DFT results

Crystal  Symmetry  System  Theory  Remark  Result  observed
SrPbTi2O6  I-42m  -  DFT-r2SCAN  doubtful  conduction-band effective mass 0.67 m₀  -
cadmium aluminum selenide (CdAl2Se4)  C2  -  DFT-PBEsol  -  calculated bandgap energy 2.02 eV  CdAl2Se4 (I-4): band gap 3.07 eV (single crystal, 85 K, transmittance and reflectance)
wurtzite zinc(II) selenide  -  neutral vacant selenium site (VSe), 36-site supercell  DFT-PBE  -  average displacement of first-nearest-neighbor atoms away from the defect site -0.097 Å; maximum host-atom displacement 0.793 Å  -
rutile-type vanadium difluoride(001) surface  -  4.9 Å thick  DFT-PBE  -  average nearest-neighbour interatomic distance 2.028 Å; z_max − z_min of the slab's atomic positions 3.052 Å; smallest interatomic separation 2.017 Å  -